{"formula": "Ca₂CoRh₃", "sg": "R-3m", "xc": "PET-OMat-S (machine-learned potential)", "E_f [eV/atom]": -0.30}
{"formula": "MgO₂Sr", "sg": "P3₁21", "xc": "rigid-ion Morse (force field)", "lowest q = 0 optical phonon frequency ν_opt (minus sign if imaginary) [cm⁻¹]": 32.41}
{"formula": "AgF₂Rb", "sg": "R-3m", "xc": "PBEsol", "static dielectric constant": 4.0}
{"formula": "Hg₃STe₂", "sg": "C2", "xc": "HSE06", "calculated band gap E_g [eV]": 1.57}
{"formula": "ordered Sc₀.₅Ga₀.₅N", "sg": "R-3m", "case": "uniaxial [0001] strain of +1%", "xc": "WC", "elastic strain energy [meV per atom]": 1.274, "uniaxial stress σ (positive in tension) [GPa]": 3.955}
{"formula": "Ca₂PtSn", "sg": "P4/mmm", "xc": "PBEsol", "K_0 [GPa]": 53}
{"formula": "TaNb3Mo4", "sg": "Pmmm", "case": "+0.8% uniaxial strain along [010]", "xc": "PBEsol", "remark": "without LO-TO splitting", "highest Γ-point phonon frequency [cm⁻¹]": 256}
{"formula": "AlAs₂In₃Sb₂", "sg": "C2", "case": "external pressure of 1.5 GPa", "xc": "r2SCAN", "remark": "without LO-TO splitting", "highest Γ-point phonon frequency [cm⁻¹]": 345}
{"formula": "MoNi", "sg": "P2₁/m", "xc": "HSE06", "remark": "doubtful", "average band velocity magnitude at E_F [10⁵ m/s]": 4.250}
{"formula": "Cl₆CsMg₂Rb", "sg": "Fm-3m", "xc": "r2SCAN", "ρ [g/cm³]": 3.104, "average nearest-neighbour interatomic distance [angstrom]": 2.731, "cell parameter a [angstrom]": 10.09, "mean interatomic distance between rubidium and its 12 nearest neighbouring atoms [angstrom]": 3.566, "mean interatomic distance between cesium and its 12 nearest neighbouring atoms [angstrom]": 3.566}
{"formula": "KLiCdO2", "sg": "P3m1", "xc": "PBEsol", "lowest q = 0 optical phonon frequency ν_opt (minus sign if imaginary) [cm⁻¹]": 99.75}
{"formula": "AlB₂InN₄", "sg": "Pm", "case": "uniaxial [001] strain of -2.25%", "xc": "SCAN", "calculated minimum vertical band gap [eV]": 2.755}
{"formula": "gallium sesquitelluride (Ga₂Te₃)", "sg": "I4₁md", "case": "under biaxial strain of +1.5% in the (001) plane, other dimensions fixed", "xc": "PBEsol", "remark": "doubtful", "average ε_∞": 8.071, "polarization-averaged long-wavelength refractive index": 2.841}
{"formula": "ordered Zn₀.₇₅Cd₀.₂₅S", "sg": "P-43m", "xc": "AM05", "calculated band gap E_g [eV]": 1.95, "lab value": "Zn0.75Cd0.25S (alloy, P63mc): band gap = 3.2 eV (film, optical absorption)"}
{"formula": "Mo₆Ta₂TiZr", "sg": "Amm2", "xc": "EAM (force field)", "isotropic shear modulus μ (Hill approximation) [GPa]": 87.07, "VRH Young's modulus [GPa]": 230.3, "maximum zone-centre phonon frequency ω_max of the modelled cell [cm⁻¹]": 338.9, "mixing energy relative to TiTaMo₃ and ZrTaMo₃ in the Fmm2 structure [meV per atom]": -27.37, "isotropic Poisson ratio (VRH)": 0.323, "speed of sound (longitudinal, polycrystalline) [km/s]": 5.569}
{"formula": "ordered PbS₀.₄Se₀.₆", "sg": "Immm", "xc": "PBEsol", "K_0 [GPa]": 56}
{"formula": "ZrTi2Ni3Si3", "sg": "P3m1", "case": "-1.5% biaxial strain in the (0001) plane", "xc": "r2SCAN", "remark": "doubtful", "average ε_∞": 19.15, "polarization-averaged long-wavelength refractive index": 4.377}
{"formula": "Sc2SSe2", "sg": "Immm", "case": "+3% biaxial strain in the (001) plane", "xc": "r2SCAN", "maximum distance from S to its first-shell neighbors [angstrom]": 2.633, "strain along the (001) plane normal [%]": -1.718}
{"formula": "Al₂AsIn₃N₄", "sg": "R3m", "case": "biaxial ε_∥ = -2%, (10-10) plane", "xc": "HSE06", "calculated band gap E_g [eV]": 0.00}
{"formula": "Ag₃AuNi₂", "sg": "P4/mmm", "xc": "rSCAN", "mean density of states in a window of roughly ±0.2 eV centred on E_F [states/eV per atom]": 0.829, "electron spin polarization in an energy window around E_F [%]": -59.03, "maximum spin magnetic moment on a single atom [μ_B]": 0.355}
{"formula": "CuTa₂V₃", "sg": "R-3m", "xc": "BEEF-vdW", "E_f [eV/atom]": 0.01}
{"formula": "Al₂MoTi", "sg": "P4/mmm", "xc": "optB88-vdW", "calculated band gap E_g [eV]": 0.00}
{"formula": "WMo2", "sg": "Fmmm", "xc": "LDA", "mean atomic volume [Å³ per atom]": 15.2}
{"formula": "SrHfIrAl", "sg": "F-43m", "xc": "PET-MAD-S 1.6 (machine-learned potential)", "isotropic shear modulus μ (Hill approximation) [GPa]": 23.96, "VRH Young's modulus [GPa]": 67.29, "elastic constant C11 [GPa]": 176.5, "elastic constant C12 [GPa]": 87.46, "elastic constant C44 [GPa]": 15.41, "isotropic Poisson ratio (VRH)": 0.404}